First-principles data

- MnCoNi<sub>2</sub> (No. 47): MEAM (force field) average volume per atom 11 Å^3/atom
- YSiGeNbS<sub>8</sub> (No. 119): DFT (r2SCAN) average volume per atom 22 Å^3/atom
- CsRbBr2 (R-3m): DFT (PBE) average volume per atom 47 Å^3/atom
- TaMoTe4 (P2/m): r2SCAN+rVV10 average volume per atom 27 Å^3/atom
- Cs<sub>2</sub>Te<sub>3</sub> (No. 36): DFT-LDA average volume per atom 40 Å^3/atom
- ScAlN<sub>2</sub> (No. 187): DFT (PBE) average volume per atom 12 Å^3/atom
- LuYCu<sub>6</sub> (No. 166): DFT (PBEsol) average volume per atom 16 Å^3/atom
- HfGeSi<sub>2</sub>O<sub>8</sub> (No. 44), +2% biaxial strain parallel to (001): PET-MAD-S 1.6+D3(BJ) (machine-learned potential) average volume per atom 10 Å^3/atom
- WMo3S8 (Imm2), -1.5% biaxial strain in the (010) plane: GFN1-xTB (tight binding) (remark: doubtful: it relaxed to a cell whose proportions differ from the given one's by over 8%) average volume per atom 17 Å^3/atom
- Fe<sub>2</sub>PtNi (No. 47): EAM (force field) average volume per atom 12 Å^3/atom
- La2YScO6 (P3m1): AM05 average volume per atom 14 Å^3/atom
- cubic PbTiO<sub>3</sub> (No. 221): DFT (PBE) average volume per atom 13 Å^3/atom; vs observed: PbTiO3 (P4mm): volume = 12.67 Å³/atom (158 K, diffraction)
- CsNaMnH6 (F-43m): DFT (PBE) average volume per atom 17 Å^3/atom
- Ni2CuSn (Fm-3m): DFT (PBEsol) average volume per atom 13 Å^3/atom; vs observed: volume = 13.05 Å³/atom (diffraction)
- Li<sub>4</sub>ZrS<sub>3</sub>O (No. 36), +0.8% strain applied along the [100] axis: DFT (PBE) average volume per atom 18 Å^3/atom
- Ti<sub>2</sub>AlRuO<sub>6</sub> (No. 146): SevenNet-0 (machine-learned potential) average volume per atom 10 Å^3/atom